Computed values

PBEsol+D3(BJ) run on LiCl in Immm, S on the Cl site (SCl), +1.5% biaxial strain in the (110) plane, 1/27 doping finished: cell spin magnetic moment = 1 Bohr magnetons, largest local magnetic moment (spin contribution) = 0.508 Bohr magnetons
PBE run on NbS2 in P4_2/mnm, (101)-oriented surface, film thickness 8.7 Å (remark: doubtful: it includes the strain energy of another functional's geometry) finished: E_surf = 0.29 J/m^2
PBEsol run on Hf2MoWFe8 in P3m1 (remark: doubtful) finished: near-Fermi-level density of states (DOS, window half-width ≈ 0.4 eV) = 1.268 states/eV per atom, electron spin polarization in an energy window around E_F = 2.37 %, largest local magnetic moment (spin contribution) = 1.143 Bohr magnetons, excess enthalpy over a mechanical mixture of P63mc HfWFe4 and P63mc HfMoFe4 = -0.295 meV/atom
PBE run on δ3-MoN, neutral O interstitial (O(i)), 32-atom host supercell, N-rich regime (remark: doubtful: it includes the strain energy of another functional's geometry) finished: E_f = 5.40 eV
MS2 run on face-centered cubic Pt, (001)-oriented surface, film thickness 11.9 Å (remark: doubtful) finished: near-Fermi-level density of states (DOS, window half-width ≈ 0.2 eV) = 1.869 states/eV per atom
SevenNet-l3i5+D3(BJ) (machine-learned potential) run on ScCu2InO4 in P-3m1 finished: G_VRH = 37.35 GPa, Hill Young's modulus E_H = 102.6 GPa, c11 = 173.6 GPa, c12 = 78.72 GPa, c13 = 106.9 GPa, c33 = 372.9 GPa
PBEsol run on GaAl2InO6 in Pm finished: density ρ = 5.430 g/cm³, mean nearest-neighbor separation = 1.911 Å, lattice parameter a = 5.540 Å, length of lattice vector b = 3.139 Å, cell parameter along the c axis = 6.179 Å, lattice parameter β (conventional cell) = 107.8 deg
PET-OMat-S (machine-learned potential) run on AlGaAs2 in P4/mmm finished: G_VRH = 32.98 GPa, Hill Young's modulus E_H = 86.44 GPa, excess enthalpy over a mechanical mixture of Fm-3m AlAs and Fm-3m GaAs = 4.772 meV/atom, isotropic Poisson ratio (VRH) = 0.311, longitudinal wave velocity of the polycrystalline aggregate = 4.731 km/s, polycrystalline transverse sound velocity = 2.479 km/s
PBEsol run on α-Zr in P63/mmc, (0001) surface, 7.7 Å film finished: E_surf = 1.77 J/m^2 [expt.: Zr (α (hcp), P63/mmc): mean surface energy 1.9 J/m²]
LDA run on GeSi2 in Imm2, (010)-oriented surface, 11.7-Å-thick slab passivated with hydrogen finished: electron affinity = 3.78 eV
PBE run on RhNiAs in P4/nmm, (100) surface, 7.1 Å film finished: E_vac − E_F = 4.80 eV
PBE+D3(BJ) run on Ga2AlNP2 in P3m1, (11-20)-oriented surface, film thickness 5.5 Å finished: VBM depth below vacuum = 5.28 eV
r²SCAN run on Ge3Si4 in P1, neutral Si vacancy (VSi) (site 2 of 8), 28-atom supercell finished: average outward displacement of the defect's nearest neighbors = -0.154 Å, maximum atomic displacement in the host lattice = 0.223 Å
PBE+D3 run on β-Ga2O3 (remark: doubtful: it includes the strain energy of another functional's geometry) finished: ΔH_f = -1.84 eV/atom [expt.: formation enthalpy -1080 kJ/mol (298 K)]
LDA run on TiAl2, film, in (001) orientation,, ~12 Å thick, outermost Al replaced by Ge finished: mean nearest-neighbor separation = 2.697 Å, vertical distance between the top and bottom atoms = 10.19 Å, substituent–host NN distance in the slab = 2.766 Å
r²SCAN run on Ti2CN in R-3m, (11-20)-oriented surface, film thickness 7.5 Å (remark: doubtful: it includes the strain energy of another functional's geometry) finished: E_surf = 3.41 J/m^2
LDA run on AlVC2 in R3m, (11-20)-oriented surface, film thickness 4.9 Å finished: E_vac − E_F = 4.32 eV
HSE06 run on Al4N3P in P-43m, neutral N-on-P antisite (NP), 64-atom supercell finished: calculated maximum bandgap in the neighbourhood of the Fermi energy = 0.901 eV, calculated HOMO-LUMO gap = 0.901 eV
PBE run on Mg3Cd2ZnO6 in C2/m finished: ΔH_f = -1.83 eV/atom
r²SCAN run on MgGeN2 in P3m1, (11-20) surface, 9.6 Å film finished: VBM depth below vacuum = 5.01 eV
r²SCAN run on Na3LiAl4O8 in C2, neutral Al vacancy (VAl) (site 1 of 3), relative to the pure elements, supercell of 32 atoms finished: E_f = 12.98 eV
PET-MAD-S 1.6 (machine-learned potential) run on InAs in I-4m2 finished: mean atomic volume = 22.8 Å³/atom [expt.: InAs (F-43m): volume 27.79 Å³/atom (diffraction)]
r²SCAN run on HfTiN2 in P4/mmm, neutral N vacancy (VN) (next to 4 Hf and 2 Ti), relative to the pure elements, supercell of 32 atoms (remark: doubtful: it includes the strain energy of another functional's geometry) finished: E_f = 3.82 eV
PBEsol run on SnGe4Si in P3m1 (remark: without LO-TO splitting) finished: top zone-centre optical mode = 379 cm-1